First-principles data

When SrTiO3 (I4/mcm) is measured, the volume is 11.84 Å³/atom (diffraction). At the SevenNet-l3i5+D3(BJ) (machine-learned potential) level, tetragonal SrTiO3 (I4/mcm) shows an average volume per atom of 12.0 Å3/atom.

At the HSE06+D3(BJ) level, AsSF (#4) shows a me* of 0.63 m0.

According to r²SCANh, Pb2SnS3 (#38) has a computed direct band gap of 1.359 eV.

At the GFN1-xTB (tight binding) level, ZrIr7 (#225) shows an isotropic shear modulus μ (Hill approximation) of 94.64 GPa, a Young's modulus (Voigt–Reuss–Hill average) of 240.4 GPa, an elastic stiffness c11 of 271.2 GPa, an elastic stiffness c12 of 125.4 GPa, an elastic stiffness c44 of 112.7 GPa and a VRH Poisson's ratio of 0.270.

At the HSE06 level, Li2InGaSe2Te2 (#1) shows a formation energy of -0.84 eV per atom.

According to PBEsol, MgCd2Sn2Se5 (#166) (R-3m atomic arrangement with 40% mixed pairs) has an average volume per atom of 23.5 Å3/atom.

According to MACE-MPA-0 (machine-learned potential), IrPtCu3Al5 (#99) has an average volume per atom of 13.5 Å3/atom.

According to r²SCAN+D3(BJ)-ATM, C16H14IN3S2 (#1) has a direction-averaged hole mass mh (harmonic mean) of 8.434 m0.

According to r²SCAN+D3(BJ), Zr5S2Se4Te4 (#156) (constrained to the Pt5S2Se4Te4 lattice) has a mean distance to the closest neighbouring atom of 2.638 angstrom and a mean distance between the zirconium site and the 6 closest atoms of 2.663 angstrom.

According to PBEsol, PdPt3Si4 (P-1) (-4.5% uniaxial strain along [100]) has a density of states N(E) averaged over approximately EF ± 0.4 eV of 0.255 states/eV per atom, an energy relative to the unstrained structure of 20.87 meV/atom and a stress along the uniaxial loading direction (positive for tension) of -10.21 GPa.

At the PBEsol level, GdCN2F (Cmcm) shows an average volume per atom of 11.8 Å3/atom.

At the MACE-MPA-0 (machine-learned potential) level, Ni5CoCu4Bi2 (#8) shows an average volume per atom of 14.0 Å3/atom.

According to HSE06, CoPSe (#198) has a computed Eg of 1.68 eV.

At the HSE06 level, Hg3Cd2S5 (#160) (remark: doubtful: it includes the strain energy of another functional's geometry) shows a formation energy of -0.28 eV per atom.

According to r²SCAN, Ba2MgSeO6 (#225) (biaxial ε∥ = +2.4%, (001) plane) has an E_onset (α = 10 μm⁻¹) of 6.078 eV, a reflectance at 589 nm of 13.47 %, an index of refraction at 589 nm of 2.148, an extinction coefficient at 589 nm of 0.138, an index of refraction at 193 nm of 2.447 and an extinction coefficient at 193 nm of 0.389.

In the lab, K5CuAs2 (P63/mmc) shows a volume of 29.38 Å³/atom (diffraction). According to MACE-MPA-0 (machine-learned potential), K5CuAs2 (#166) has an average volume per atom of 31.5 Å3/atom.

As measured, PdTe (P63/mmc) has a volume of 21.17 Å³/atom (diffraction). According to PBEsol, PdTe (F-43m) has an average volume per atom of 26.3 Å3/atom.

According to LDA, ScSb3Se6 (#166) (biaxial ε∥ = +1%, (0001) plane) (remark: doubtful) has a computed Eg of 0.16 eV.

At the MEAM (force field) level, TiPd2 (#139) shows an average volume per atom of 15.1 Å3/atom.

According to PET-OMat-S (machine-learned potential), Co4Pd3Mn2 (C2/m) has a compression modulus of 133 GPa.

According to MACE-MPA-0 (machine-learned potential), Cu4Hg2SnGeO8 (#38) has an average volume per atom of 13.8 Å3/atom.

At the r²SCAN50 level, Pb3SnSeTe2S (#5) (remark: doubtful: the cells may differ in a second way, such as a distortion that only some of them made, so their differences needn't come from the stated change) shows a computed Eg of 2.36 eV.

At the PET-MAD-S 1.6 (machine-learned potential) level, K8NaLi3As4 (#44) shows an isotropic shear modulus μ (Hill approximation) of 10.11 GPa, a Young's modulus (Voigt–Reuss–Hill average) of 25.20 GPa, a VRH Poisson's ratio of 0.246, an aggregate compressional wave velocity VP of 3.658 km s⁻¹, a transverse sound velocity vt of the polycrystalline aggregate of 2.123 km s⁻¹ and a θD from elastic constants of 224.8 K.

At the r²SCAN+D3(BJ) level, C20H16Br4InS8Se8 (#2) (at a pressure of 1 GPa) shows a d_max from In to its first coordination shell of 2.525 angstrom and a ΔV/V of -6.752 %.